{"compound": "monoclinic ZrO2", "space_group": "P21/c", "lab value": "band gap = 5.3 eV", "method": "PBE0@PBE", "computed band gap [eV]": 6.31}
{"compound": "ordered Sn0.5Si0.5C", "space_group": "#156", "method": "DFT (PBE)", "remark": "doubtful: it includes the strain energy of another functional's geometry", "formation energy [eV/atom]": 0.42}
{"compound": "RuCoNiSi6", "space_group": "#44", "method": "DFT (PBEsol)", "longest distance from Ni to its first shell of neighbours [Å]": 2.349}
{"compound": "BaSrHf2O6", "space_group": "#25", "method": "DFT (PBEsol)", "density [g/cm³]": 7.971, "mean distance to the nearest neighbour [Å]": 2.226, "lattice constant a [Å]": 4.133, "lattice constant b [Å]": 8.266, "lattice constant c [Å]": 4.134, "mean distance from the Hf site to its 6 nearest neighbours [Å]": 2.067}